Calculated properties

## Sn3SiO8 in P2/m
PBEsol results
electron effective mass: 0.22 m₀

## N8NbZr7 in C2/m, #12
PBEsol results
enthalpy of formation: -1.9 eV/atom

## CuF4P in R-3m, #166
r2SCAN results
cell volume per atom: 12 Å³ per atom

## RhCo in P3m1
PET-OMat-S (machine-learned potential) results
remark: not the ground state
lowest q = 0 optical phonon frequency ν_opt (minus sign if imaginary): 90.12 cm-1

## Fe2MnNi5Pt4 in P4mm, #99, -3% [001] uniaxial strain
PBEsol results
average strain perpendicular to the loading direction: 1.130 %

## Cd7S6Se in R3m, #160
PET-OMAD-S (machine-learned potential) results
shear modulus (VRH average): 16.08 GPa
VRH-averaged elastic modulus E: 44.22 GPa
c11: 86.27 GPa
c12: 48.31 GPa
c13: 42.80 GPa
c33: 91.15 GPa

## C15 Au2Pb, under biaxial strain of +3.6% in the (110) plane
SevenNet-0 (machine-learned potential) results
cell volume per atom: 23 Å³ per atom
lab value: unstrained Au2Pb (Fd-3m): volume = 20.75 Å³/atom (diffraction)

## NaTiNBr in R3m, +1% biaxial strain in the (11-20) plane
PBEsol results
cell volume per atom: 16 Å³ per atom

## AlO2Tl in Fd-3m, #227
PBE results
density ρ: 6.624 g/cm³
average nearest-neighbor distance: 2.150 Å
length of lattice vector a: 8.083 Å
average distance from the Tl site to its 20 nearest neighbors: 3.411 Å

## CoMg8NiO10 in P1, #1
PBE+U results
largest atomic spin magnetic moment: 2.700 μB

## CdO4Sn2Zn in Pmm2, #25
PBE+D3(BJ) results
density of states N(E) averaged over approximately E_F ± 0.2 eV: 0.109 states/eV per atom

## BiLaO6Ru2 in R32, #155
WC results
density of states N(E) averaged over approximately E_F ± 0.2 eV: 0.523 states/eV per atom
DOS spin polarization near E_F: -69.07 %
largest atomic spin magnetic moment: 0.549 μB